Simulation summary

## rhombohedral SrLi2K2P2 [R-3m, no. 166], -3% biaxial strain in the (0001) plane
PBEsol results
volume: 28.8 Å³/atom

## PbFI, 2D sheet, +1% uniaxial strain in its plane, at right angles to a shortest lattice vector
rMS-RPBEl results
electron affinity: 3.87 eV

## vanadium(III) chloride (VCl3), 2D sheet
LDA results
density of states within about 0.2 eV of the Fermi level: 1.053 states/eV per atom
spin polarisation near the Fermi level: 100 %
largest spin moment on one atom: 1.763 μB

## tetragonal InPt2La2 [P4/mbm, no. 127]
r2SCAN results
volume: 24.8 Å³/atom

## tetragonal CuPt6Fe [P4/mmm, no. 123]
PET-OMat-S (machine-learned potential) results
lowest optical phonon at the zone centre (negative if imaginary): 73.39 cm⁻¹

## tetragonal AlInSe2 [I-42d, no. 122]
evGW0@r2SCAN results
computed band gap: 2.37 eV

## AsSb2Te4 [R-3m]
LDA results
elastic constant C33: 65.35 GPa
elastic constant C44: 29.56 GPa
Poisson's ratio (Hill average): 0.374

## tetragonal PbAlMn [P4/nmm, no. 129]
LDA results
remark: doubtful
volume: 17.3 Å³/atom

## rhombohedral scandium oxide (Sc2O3) [R-3c, no. 167]
mBEEF results
computed band gap: 4.86 eV
measured: Sc2O3 (Ia-3): band gap 5.7 eV

## monoclinic SnPbK2GeTe4 [Cm, no. 8]
CAM-B3LYP results
onset of strong absorption (10 per μm): 4.156 eV
reflectance at 589 nm: 20.87 %
refractive index at 589 nm: 2.682
extinction coefficient at 589 nm: 0.000
refractive index at 193 nm: 3.400
extinction coefficient at 193 nm: 1.890

## tetragonal iron trigallide (FeGa3) [P42/mnm, no. 136]
r2SCAN results
formation energy: -0.11 eV/atom
measured: formation enthalpy -99.2 kJ/mol (powder, 298 K, direct synthesis calorimetry)

## trigonal Pt2Co9Fe [P3m1, no. 156], +1% biaxial strain in the (11-20) plane
MACE-MPA-0 (machine-learned potential) results
energy relative to the unstrained cell: 2.666 meV/atom
mean in-plane stress, positive in tension: 3.496 GPa

## monoclinic C26H12Br4GaS14 [P21/m, no. 11]
r2SCAN+D3(BJ) results
density of states within about 0.4 eV of the Fermi level: 0.054 states/eV per atom

## tetragonal Al2AgAsSe2 [I-4m2, no. 119]
PET-OMat-S (machine-learned potential) results
bulk modulus: 55 GPa

## monoclinic KCN5O2 [Cc, no. 9], -0.5% biaxial strain in the (001) plane
PET-MAD-S 1.6 (machine-learned potential) results
volume: 14.0 Å³/atom

## trigonal ZnHg5S2Te4 [P3m1, no. 156], +2% uniaxial strain along [1-100], other dimensions held
r2SCAN results
mean distance to the nearest neighbour: 2.661 Å
shortest distance from Hg to its first shell of neighbours: 2.553 Å
longest distance from Hg to its first shell of neighbours: 2.843 Å